DFT results

Formula	Symmetry	expt.	Functional	Remark	Result
kyawthuite (BiSbO4)	#15	b = 4.889 Å (powder XRD, on the paper's own axes)	r2SCAN0	-	a 11.991 Å; b lattice parameter 4.871 Å; cell length c 5.460 Å; unit cell parameter beta 104.71 degrees
Heusler Ru2HfSn	Fm-3m	-	r2SCAN+rVV10	-	energy required to separate the solid into free neutral atoms 6.60 eV per atom
monoclinic Cs2SnP2Se6	#14	-	LAK	it relaxed far from the starting structure	a 10.299 Å; b lattice parameter 12.799 Å; cell length c 11.780 Å; unit cell parameter beta 94.01 degrees
cubic MnPd	#221	-	vdW-DF-cx	-	E_f -0.28 eV per atom